{"compound": "N6Zn", "space_group": "C2", "method": "PET-MAD-S 1.6 (machine-learned potential)", "bulk elastic modulus [GPa]": 19}
{"compound": "Al3MnRh2", "space_group": "P4/mmm", "system": "(001) plane strained biaxially by +1.5%", "method": "LDA (VWN)", "DOS near EF (about ±0.2 eV) [states/eV per atom]": 0.469, "spin polarisation near the Fermi level [%]": -22.43, "largest single-site spin moment (m_max) [μ_B]": 2.067}
{"compound": "LaRhSi3", "space_group": "Fmm2", "method": "DFT-r2SCAN", "DOS near EF (about ±0.4 eV) [states/eV per atom]": 0.316, "highest zone-center phonon frequency of the computed cell [1/cm]": 395.3}
{"compound": "CdGeMgRh2", "space_group": "Cm", "method": "HSE12s", "DOS near EF (about ±0.4 eV) [states/eV per atom]": 0.346, "formation energy referenced to the Immm phases of Mg2Rh2Ge and Cd2Rh2Ge [meV/atom]": -2.435}
{"compound": "AsPdSc", "space_group": "F-43m", "method": "MS2", "hole effective mass mh* harmonically averaged over directions [m_0]": 0.188}
{"compound": "Mg5Y", "space_group": "Cmmm", "system": "+2.4% shear deformation between [001] and [100]", "method": "revTPSS", "DOS near EF (about ±0.2 eV) [states/eV per atom]": 0.588, "strain energy [meV/atom]": 1.461, "shear stress component [GPa]": 0.817}
{"compound": "Cs2HgNa2P2", "space_group": "R-3m", "method": "DFT-PBEsol", "enthalpy of formation [eV/atom]": -0.31}
{"compound": "C2Fe2La", "space_group": "I4/mmm", "system": "(001) plane strained biaxially by +3%", "method": "MACE-MPA-0 (machine-learned potential)", "cell volume per atom [A^3/atom]": 12.8}
{"compound": "Zr2SnPtS8", "space_group": "P3m1", "method": "TM", "average electron effective mass [m_0]": 0.64}
{"compound": "Ba2Cl2S", "space_group": "P-3m1", "method": "PBE0", "calculated band gap [eV]": 5.22}
{"compound": "ordered Na0.5Li0.5BeP", "space_group": "P-3m1", "method": "PET-OMat-S (machine-learned potential)", "remark": "without LO-TO splitting", "highest-frequency Γ mode without LO–TO splitting [1/cm]": 663}
{"compound": "Al5AsGaP5", "space_group": "Cm", "system": "(001) plane strained biaxially by -1%", "method": "DFT-HSE06", "calculated minimum direct energy gap [eV]": 2.429}
{"compound": "NiOZr3", "space_group": "Cmcm", "system": "(001) plane strained biaxially by -1%", "method": "MACE-MPA-0 (machine-learned potential)", "strain energy [meV/atom]": 2.028, "average in-plane stress (tensile positive) [GPa]": -1.973}
{"compound": "delta-Sb2Te", "system": "(0001) plane strained biaxially by +3%", "method": "BEEF-vdW", "DOS near EF (about ±0.2 eV) [states/eV per atom]": 0.048, "strain energy [meV/atom]": 11.08, "average in-plane stress (tensile positive) [GPa]": 1.744}
{"compound": "KNaHOCl", "space_group": "Pm", "method": "DFT (LDA)", "cell volume per atom [A^3/atom]": 16.4}
{"compound": "O4SnTi", "space_group": "I-4m2", "method": "DFT-r2SCAN", "remark": "doubtful: two programs disagree under PBEsol", "lattice thermal conductivity at room temperature, averaged over x, y and z [W/(m K)]": 11.00, "κph(300 K) perpendicular to the c axis [W/(m K)]": 13.41, "lattice thermal conductivity κL along c at room temperature [W/(m K)]": 6.178, "isotopically pure lattice thermal conductivity κ_pure at room temperature, averaged over x, y and z [W/(m K)]": 11.09}
{"compound": "Cr2MoSi", "space_group": "Ama2", "method": "DFT-r2SCAN", "cell volume per atom [A^3/atom]": 12.4}
{"compound": "ClO2PbY", "space_group": "I4mm", "method": "DFT-PBEsol", "cell volume per atom [A^3/atom]": 18.6}
{"compound": "sinoite (N2OSi2)", "method": "PET-MAD-S 1.6 (machine-learned potential)", "cell volume per atom [A^3/atom]": 11.9, "experimental value": "volume 11.70 Å³/atom (diffraction)"}
{"compound": "AuInSc2", "space_group": "P4/mmm", "system": "pressurized to 1 GPa", "method": "DFT (LDA)", "DOS near EF (about ±0.2 eV) [states/eV per atom]": 0.768}
{"compound": "LaSi2Y", "space_group": "Amm2", "method": "HSE12", "DOS near EF (about ±0.2 eV) [states/eV per atom]": 0.504, "mean carrier speed at the Fermi energy [10⁵ m/s]": 4.055}
{"compound": "Hf2N2Zr", "space_group": "R3m", "method": "TPSS", "remark": "doubtful: it includes the strain energy of another functional's geometry", "enthalpy of formation [eV/atom]": -1.47}
{"compound": "AgGaZr4", "space_group": "I422", "system": "-1.6% uniaxial strain parallel to [100]", "method": "MACE-MPA-0 (machine-learned potential)", "strain energy [meV/atom]": 0.430, "uniaxial stress (tension positive) [GPa]": -0.402}
{"compound": "ordered CdMnSe0.5Te1.5", "space_group": "P3m1", "method": "PBEsol+SOC", "remark": "not the ground state", "largest single-site spin moment (m_max) [μ_B]": 4.347, "max. abs. orbital moment on a single atom [μ_B]": 0.022}